Calculated properties

Calculations on Cs2CaZn2Te4 in C2/m with r2SCAN yield a mean atomic volume of 36.4 Å³/atom.
Calculations on Rh2ScLuTe2 in P-4m2 with SCAN0 yield a mean atomic volume of 20.7 Å³/atom.
Calculations on Li2LaSi2 in P4/mmm with vdW-DF2 yield a mean atomic volume of 22.0 Å³/atom.
Calculations on CuGe2P3 in Cc with PBEsol yield a mean atomic volume of 19.1 Å³/atom.
Calculations on C4S6 in P2_1/c with r²SCAN+D3(BJ) yield a mean atomic volume of 19.1 Å³/atom. In the lab, C4S6 (P21/c) shows a volume of 19.03 Å³/atom (293 K, diffraction).
With r2SCAN, we obtain for Cu2RbCsF6 in I422 (at p = 4 GPa) a mean atomic volume of 13.9 Å³/atom.
Calculations on SnInCu in F-43m (-1% uniaxial strain parallel to [100]) with PBEsol yield a mean atomic volume of 21.0 Å³/atom.
With MACE-MPA-0 (machine-learned potential), we obtain for Ni2PdPtFe4 in Cmmm (at p = 10 GPa) a mean atomic volume of 12.2 Å³/atom.
Calculations on InIr2B in Cmcm (-1% uniaxial strain parallel to [010]) with PBEsol yield a mean atomic volume of 13.6 Å³/atom.
Calculations on Cu3Sb in Pm-3m with PET-OMat-S (machine-learned potential) yield a mean atomic volume of 14.7 Å³/atom.
Calculations on HfTiNaTe4 in Cm with PBEsol yield a mean atomic volume of 29.7 Å³/atom.
With LDA, we obtain for full-Heusler Fe2MnSi (-1% (001) biaxial strain) a mean atomic volume of 10.2 Å³/atom. Experimentally, unstrained Fe2MnSi (Fm-3m) has a volume of 10.92 Å³/atom (diffraction).
With LAK, we obtain for GeSe2 in I-42d (+1.6% (001) biaxial strain) a mean atomic volume of 29.7 Å³/atom.
With LDA, we obtain for NiPt6Co in P4/mmm a mean atomic volume of 13.7 Å³/atom.
With PET-OMat-S (machine-learned potential), we obtain for AlCo4Mn3 in Cmmm (Cmmm-ordered, unlike-pair fraction 33%) a mean atomic volume of 11.5 Å³/atom.
Calculations on Ni3Au2Zn3 in P-4m2 (+0.75% uniaxial strain along [001]) with CHGNet 0.3.0 (machine-learned potential) yield a mean atomic volume of 13.9 Å³/atom.
Calculations on GaAlZn2Au4La2 in C222 with HSE06 yield a mean atomic volume of 21.2 Å³/atom.
With PBEsol, we obtain for SrPbSTe in R3m a mean atomic volume of 30.4 Å³/atom.
Calculations on In3AuCo2Ni4 in Pm (-0.75% (001) biaxial strain) with SevenNet-l3i5 (machine-learned potential) yield a mean atomic volume of 15.7 Å³/atom.
With N12, we obtain for Ni3Sb4 in C2/m a mean atomic volume of 17.8 Å³/atom.
With r2SCAN, we obtain for AuKS2O8 in P-1 a mean atomic volume of 14.0 Å³/atom. In experiments on AuKS2O8 (C2/c), the volume is 13.87 Å³/atom (diffraction).
With rev-vdW-DF2, we obtain for Cd2SO4 in P2/c a mean atomic volume of 16.6 Å³/atom.
With r2SCAN, we obtain for Cr3Zr4C2N5 in R3m a mean atomic volume of 11.0 Å³/atom.
With HSEsol, we obtain for Nb2C in P-3m1 (-1% (11-20) biaxial strain) a mean atomic volume of 13.5 Å³/atom.
With r2SCAN, we obtain for TiFe2Al in P4/mmm (-1.5% biaxial strain in the (100) plane) a mean atomic volume of 12.0 Å³/atom.
Calculations on MnTlAgTe2 in F222 (at p = 2 GPa) with r2SCAN yield a mean atomic volume of 27.5 Å³/atom.
Calculations on TiRuAl in Amm2 with SCAN yield a mean atomic volume of 15.1 Å³/atom.
With LDA, we obtain for RhPbBaGe2 in I4mm a mean atomic volume of 22.6 Å³/atom.
With Stillinger-Weber (force field), we obtain for Zn4CdSe4Te in R3m (-1% (0001) biaxial strain) a mean atomic volume of 24.5 Å³/atom.
Calculations on cotunnite-type PbF2 with r2SCAN yield a mean atomic volume of 16.0 Å³/atom. As measured, it has a volume of 15.91 Å³/atom (diffraction).
With HSE06+D3, we obtain for CTe2 in Pa-3 (remark: doubtful: two programs disagree under rev-vdW-DF2) a mean atomic volume of 39.7 Å³/atom.
With PBEsol, we obtain for In5PdY3 in P-62m (+1.5% uniaxial strain parallel to [1-100]) a mean atomic volume of 23.4 Å³/atom.